{"compound": "trigonal thulium oxyselenide", "space_group": "P-3m1", "method": "SCAN+rVV10", "calculated E_g [eV]": 0.00}
{"compound": "cubic perovskite TlNiF3", "method": "HSE06", "calculated E_g [eV]": 4.41}
{"compound": "orthorhombic SeOI2", "space_group": "Pmmn", "method": "HSEsol", "calculated E_g [eV]": 1.76}
{"compound": "CsCl-type cobalt monosilicide", "space_group": "Pm-3m", "system": "biaxially strained by -4.5% in the (001) plane, cell otherwise fixed", "method": "WC", "calculated E_g [eV]": 0.00}
{"compound": "tetragonal intermetallic Cu5Zn2Ga", "space_group": "I4/mmm", "system": "uniaxial strain ∥ [110]: +3.6%, transverse dimensions constant", "method": "v2-sregTM", "calculated E_g [eV]": 0.00}
{"compound": "monoclinic tantalum vanadium tungsten carbide Ta2VWC3", "space_group": "Cm", "method": "mTASK", "calculated E_g [eV]": 0.00}
{"compound": "monoclinic ZrGe2SSe5", "space_group": "Cm", "method": "HSE06+D3", "calculated E_g [eV]": 0.77}
{"compound": "rhombohedral In6AlAs6Sb", "space_group": "R3m", "method": "HSE06", "calculated E_g [eV]": 0.00}
{"compound": "orthorhombic francium potassium manganese fluoride FrKMnF5", "space_group": "Pmmm", "method": "HSE06", "calculated E_g [eV]": 4.17}
{"compound": "Rh7Sn", "space_group": "Fm-3m", "method": "LDA", "calculated E_g [eV]": 0.00}
{"compound": "HfTiCoSi2", "space_group": "I-4m2", "method": "HSE06", "calculated E_g [eV]": 0.00}
{"compound": "triclinic C4H5Br3O3", "space_group": "P-1", "system": "at a pressure of 6 GPa", "method": "r2SCAN+D3(BJ)-ATM+SOC", "calculated E_g [eV]": 3.28}
{"compound": "Ag3AlS4", "space_group": "Pc", "method": "LDA", "calculated E_g [eV]": 0.00}
{"compound": "trigonal vanadium titanium molybdenum sulfide VTiMoS6", "space_group": "P3m1", "method": "LDA", "calculated E_g [eV]": 0.00}
{"compound": "ZnCN2", "space_group": "R-3m", "experiment": "ZnCN2 (I-42d): band gap = 4.32 eV (indirect gap)", "method": "vdW-DF2", "calculated E_g [eV]": 1.96}
{"compound": "tetragonal Mn2Hf2CSi2", "space_group": "I4/mmm", "system": "spin polarization neglected", "method": "HSE06", "calculated E_g [eV]": 0.00}